{"formula": "In7P5Sb2", "sg": "No. 1", "case": "neutral phosphorus on the antimony site (site 1 of 2), cell size N_atoms = 28", "xc": "HSE06", "calculated largest gap near EF [eV]": 0.610, "calculated highest occupied to lowest unoccupied eigenvalue gap [eV]": 0.610}
{"formula": "InGa5P2As4", "sg": "No. 8", "case": "neutral indium on the arsenic site (site 1 of 4), cell size N_atoms = 36", "xc": "r2SCAN", "calculated largest gap near EF [eV]": 0.375, "calculated highest occupied to lowest unoccupied eigenvalue gap [eV]": 0.000}
{"formula": "CaAl2O4", "sg": "No. 11", "case": "niobium-on-aluminum substitution (site 2 of 2), 1 in every 8 substituted", "xc": "HSE06", "calculated largest gap near EF [eV]": 3.739, "calculated highest occupied to lowest unoccupied eigenvalue gap [eV]": 2.068, "cell spin magnetic moment [Bohr magnetons]": 2}
{"formula": "ordered Mg0.5Zn0.5O", "sg": "No. 186", "case": "neutral oxygen vacancy defect (next to 1 Mg and 3 Zn), cell size N_atoms = 32", "measured": "Mg0.5Zn0.5O (alloy): band gap = 4.5 eV (film, metastable solid solution)", "xc": "PBE0", "calculated largest gap near EF [eV]": 3.193, "calculated highest occupied to lowest unoccupied eigenvalue gap [eV]": 3.193}
{"formula": "delafossite YCuO2", "sg": "R-3m", "case": "Si substituting for O, 6.25% Si", "measured": "undoped YCuO2 (phase not stated): optical gap = 3.5 eV", "xc": "GW (G₀W₀@r2SCAN)", "calculated largest gap near EF [eV]": 1.039, "calculated highest occupied to lowest unoccupied eigenvalue gap [eV]": 1.039}
{"formula": "Zn3Ta2O8", "sg": "No. 15", "case": "germanium-on-zinc substitution (site 1 of 2), 1 in every 6 substituted", "measured": "undoped Zn3Ta2O8 (C2/c): band gap = 4.5 eV (powder, UV-Vis diffuse reflectance)", "xc": "HSE06", "calculated largest gap near EF [eV]": 3.710, "calculated highest occupied to lowest unoccupied eigenvalue gap [eV]": 3.710}
{"formula": "CaAsP2", "sg": "No. 2", "case": "neutral arsenic vacancy defect, cell size N_atoms = 32", "xc": "HSE06", "calculated largest gap near EF [eV]": 0.334, "calculated highest occupied to lowest unoccupied eigenvalue gap [eV]": 0.000}
{"formula": "corundum-type In2O3", "sg": "No. 167", "case": "palladium-on-indium substitution, 1 in every 12 substituted", "measured": "undoped In2O3 (corundum type, R-3c): band gap = 3.0 eV (approximate)", "xc": "LDA", "calculated largest gap near EF [eV]": 0.784, "calculated highest occupied to lowest unoccupied eigenvalue gap [eV]": 0.000}